DFT results

WPt<sub>3</sub> (space group #221) was studied in N12, where its DOS near E<sub>F</sub> (about ±0.2 eV) equals 1.644 states/eV per atom and its ⟨v<sub>F</sub>⟩ equals 2.800 10⁵ m/s.
Within HISS, BaCaZnBiAs (space group Cmc21) is found to have a calculated bandgap of 0.75 eV.
calcite-type zinc carbonate (P = 6 GPa) was studied in r²SCAN, where its wavenumber of the lowest-lying optical phonon at the Brillouin zone centre (negative if imaginary) equals 156.1 cm^-1, its isotropic average of the lattice thermal conductivity tensor at room temperature equals 8.315 W/mK, its lattice thermal conductivity perpendicular to the c axis at room temperature equals 8.063 W/mK, its κ<sub>L</sub>,c(300 K) equals 8.818 W/mK and its mean κ<sub>lat</sub> of the monoisotopic crystal at room temperature equals 8.487 W/mK. Experiment gives ZnCO3 (R-3c) at ambient pressure a thermal conductivity of 3.43 W/(m K) (polycrystal, 97% dense, 308 K, steady state).
LaTi<sub>2</sub>SnC (space group #123) was studied in PBEsol+DMFT, where its long-time d-shell moment in the paramagnet (maximum over sites) equals 0.441 Bohr magnetons, its maximum short-time (τ = 0) d-shell moment equals 1.643 Bohr magnetons and its ratio of the quasiparticle effective mass to the band mass equals 1.452.
Within HSEsol, Li2Tl2STe3 (space group C2) is found to have an atomic volume of 30.0 A^3/atom.
Within rMGGAC, Rb2SeCl4Br2 (space group I4/mmm) is found to have a directionally averaged hole effective mass (harmonic mean) of 1.529 m0.
Within HSE, NbRhZn (space group #107) is found to have a DOS near E<sub>F</sub> (about ±0.2 eV) of 0.448 states/eV per atom and a ⟨v<sub>F</sub>⟩ of 3.337 10⁵ m/s.
IrSbP (space group #14) was studied in GGA-PBEsol, where its directionally averaged hole effective mass (harmonic mean) equals 0.431 m0, its isotropic shear modulus μ (Hill approximation) equals 103.5 GPa, its Young's modulus E in the Hill approximation equals 257.5 GPa, its Voigt-Reuss-Hill Poisson ratio ν<sub>VRH</sub> equals 0.244 and its v<sub>L</sub> (polycrystal) equals 5.424 km s⁻¹.
Within GGA-PBEsol, Sc2SbS (space group R3m) (remark: without LO-TO splitting) is found to have a top zone-centre optical mode of 275 cm^-1.
Within HSE, BeZn<sub>4</sub>Se<sub>4</sub>Te (space group #44) is found to have a calculated bandgap of 2.31 eV.
Within rev-vdW-DF2, titanium monosilicide (space group #123) (fixed TiAl cell) is found to have a wavenumber of the lowest-lying optical phonon at the Brillouin zone centre (negative if imaginary) of 140.0 cm^-1.
Na<sub>2</sub>GeBr<sub>3</sub>Cl (space group #38) was studied in PET-OMat-S (machine-learned potential), where its formation energy from the elements equals -1.34 eV per atom.
Within vdW-DF2, Ba<sub>2</sub>GaBiO<sub>6</sub> (space group #225) (remark: without LO-TO splitting) is found to have a top zone-centre optical mode of 567 cm^-1.
Within GGA-PBEsol, Ti (space group Fm-3m) is found to have a K<sub>0</sub> of 114 GPa. As measured, Ti (hcp, P63/mmc) has a bulk modulus of 110 GPa.
Within DFT-LDA, MgGa<sub>2</sub>SnN<sub>4</sub> (space group #121) is found to have a formation energy from the elements of -0.81 eV per atom.
Within HSE, Ni<sub>3</sub>Sb (space group #221) is found to have an atomic volume of 12.5 A^3/atom. Experiment gives Ni3Sb (Pmmn) a volume of 13.02 Å³/atom (diffraction).
Hf2V3Cr (space group R-3m) was studied in GGA-PBEsol (remark: without LO-TO splitting), where its top zone-centre optical mode equals 299 cm^-1.
Within SCAN+rVV10, CoAl2 (space group Fm-3m) is found to have a formation energy from the elements of -0.27 eV per atom.
MgTl<sub>2</sub>S<sub>4</sub> (space group #166) was studied in BEEF-vdW, where its directionally averaged hole effective mass (harmonic mean) equals 1.763 m0.
SrGa2O4 (space group P21) was studied in DSH, where its calculated E<sub>g</sub>^dir equals 6.704 eV.
Within r²SCAN, LiMgLaPd<sub>2</sub> (space group #119) is found to have a formation energy from the elements of -0.63 eV per atom.
Within GGA-PBEsol, NbV2Zn3 (space group C2/m) is found to have a wavenumber of the lowest-lying optical phonon at the Brillouin zone centre (negative if imaginary) of 145.6 cm^-1.
MgGa2PbN4 (space group No. 25) was studied in PET-MAD-S 1.6 (machine-learned potential), where its isotropic shear modulus μ (Hill approximation) equals 73.14 GPa, its Young's modulus E in the Hill approximation equals 187.1 GPa, its Voigt-Reuss-Hill Poisson ratio ν<sub>VRH</sub> equals 0.279, its v<sub>L</sub> (polycrystal) equals 5.974 km s⁻¹, its transverse elastic wave velocity in the polycrystal equals 3.309 km s⁻¹ and its θ<sub>D</sub>^el equals 463.6 K.
RhPt<sub>5</sub> (space group #123) was studied in HSE, where its DOS near E<sub>F</sub> (about ±0.4 eV) equals 1.167 states/eV per atom.